Calculated properties

ordered GaSb₀.₅P₀.₅ (space group P4̄m2)
functional: HSEsol
mean atomic volume: 23.7 Å³ per atom

CaGa2Sb2O7 (space group R32)
functional: r2SCAN
mean atomic volume: 15.9 Å³ per atom

Sr2CaO3 (space group Fddd)
functional: r2SCAN
mean atomic volume: 16.0 Å³ per atom

La₄Sn₃ (space group I4̄3d)
functional: HSE06
mean atomic volume: 34.0 Å³ per atom

skutterudite Sn₃Ir₂Te₃ (space group R3̄)
functional: r2SCAN
mean atomic volume: 26.0 Å³ per atom

Sr₄Rh (space group Cmce)
functional: r2SCAN+rVV10
mean atomic volume: 43.9 Å³ per atom

calcium pyroantimonate (Ca₂Sb₂O₇) (space group Fd3̄m)
functional: r2SCAN+rVV10
mean atomic volume: 12.5 Å³ per atom
expt.: volume 12.27 Å³/atom (diffraction)

CsEr₂Cu₃Se₅ (space group Cmcm)
functional: r2SCAN
mean atomic volume: 23.4 Å³ per atom
expt.: volume 23.57 Å³/atom (diffraction)